When SiGe5 (space group P21/m) is calculated with r²SCAN, the average electron effective mass is 0.11 m_0.
When W₃Se₃S₂Te (space group Cm) is calculated with rev-vdW-DF2, the average electron effective mass is 0.59 m_0.
We ran GGA-PBEsol on BaCaPBr (space group R-3m) and found that its average electron effective mass is 0.67 m_0.
When C₃₀H₂₀ (space group P1̄) is calculated with HSE06+D3 (remark: doubtful), the average electron effective mass is 5.17 m_0.
When ScNbO₄ (space group P4̄m2) (lattice fixed to that of YNbO₄) is calculated with r²SCAN (remark: doubtful), the average electron effective mass is 0.68 m_0.
We ran BEEF-vdW on CCl₃F₃Si (space group C2/m) (remark: doubtful) and found that its average electron effective mass is 1.42 m_0.
When Hf2SnSSe5 (space group P3m1) (+2% biaxial strain in the (0001) plane) is calculated with rev-vdW-DF2, the average electron effective mass is 0.47 m_0.
We ran GGA-PBEsol on AgAlSnSe4 (space group I-4) and found that its average electron effective mass is 0.14 m_0.
We ran OFR2 on BaZrSn2O6 (space group P4mm) and found that its average electron effective mass is 0.64 m_0.
When a two-dimensional (2D) nanosheet of Al₂SeS is calculated with LDA+SOC, the average electron effective mass is 0.48 m_0.
When Cs2HfBr5I (space group I4mm) (+1% biaxial strain in the (110) plane) is calculated with HLE17 (remark: doubtful), the average electron effective mass is 2.72 m_0.
We ran r²SCAN on PbLa₂O₄ (space group Cmcm) and found that its average electron effective mass is 0.65 m_0.
When Al₃GaSe₆ (space group Cm) (biaxially strained by +3% in the (001) plane, cell otherwise fixed) is calculated with MGGAC, the average electron effective mass is 0.50 m_0.
We ran HSE06+D3(BJ) on C₆H₁₀INO₂ (space group P1̄) (at p = 8 GPa) (remark: doubtful) and found that its average electron effective mass is 3.78 m_0.
We ran r²SCAN on Cd₂Al₃GaTe₈ (space group C2) and found that its average electron effective mass is 0.50 m_0.
When ZnO (space group P3m1) (ε = +2.4% along [112̄0], all other strain components zero) is calculated with r²SCAN, the average electron effective mass is 0.18 m_0. In experiments on unstrained ZnO (P63mc), the electron mass is 0.3 m_e.
When perfluoronaphthalene (C₁₀F₈) (at p = 1.5 GPa) is calculated with r2SCAN+D3(BJ) (remark: doubtful), the average electron effective mass is 6.24 m_0.
We ran mBEEF on C26H12Te8 (space group P-1) (remark: doubtful) and found that its average electron effective mass is 2.19 m_0.
We ran DFT-LDA on GaNbO₄ (space group C2/m) (ε = +1.5% along [100], all other strain components zero) and found that its average electron effective mass is 1.85 m_0.
When SrCu₂Se₂ (space group C2/c) is calculated with r²SCAN, the average electron effective mass is 0.39 m_0.
We ran GGA-PBEsol on In₃ScO₆ (space group R3̄) and found that its average electron effective mass is 0.25 m_0.
When SrAgAuSiTe₃Se (space group P1) is calculated with TASK, the average electron effective mass is 0.49 m_0.
We ran r²SCAN on CsClF₆ (space group R3̄m) (remark: doubtful) and found that its average electron effective mass is 2.34 m_0.
We ran TM on MgCd₆ZnS₈ (space group P4̄2m) (at p = 2 GPa) and found that its average electron effective mass is 0.17 m_0.
When Mg2LaZnP3 (space group P63/mmc) is calculated with r²SCAN, the average electron effective mass is 0.46 m_0.
When Si₂CN₄ (space group Aea2) ((010) biaxial strain, ε = -4.5%) is calculated with WC, the average electron effective mass is 0.79 m_0.
We ran rVV10 on COSe (space group R3m) (at p = 2 GPa) (remark: doubtful) and found that its average electron effective mass is 1.15 m_0.
We ran r²SCAN on In₃IrO₆ (space group R3̄) (remark: doubtful: the gap is so narrow that the bands may be inverted) and found that its average electron effective mass is 0.37 m_0.
We ran WC on a two-dimensional (2D) nanosheet of InGaSSe (biaxial in-plane strain ε = +1.5%) and found that its average electron effective mass is 0.31 m_0.
We ran r²SCAN on Cs₂SrTe₂O₈ (space group R3̄m) and found that its average electron effective mass is 0.50 m_0.
We ran r2SCAN+D3(BJ) on C₃H₃BrO₂ (space group Cmc2₁) (at p = 3 GPa) (remark: doubtful) and found that its average electron effective mass is 2.44 m_0.
We ran GGA-PBEsol on Ga₄TaNb₃O₁₆ (space group C2) (ε = -3.6% along [001], all other strain components zero) and found that its average electron effective mass is 1.19 m_0.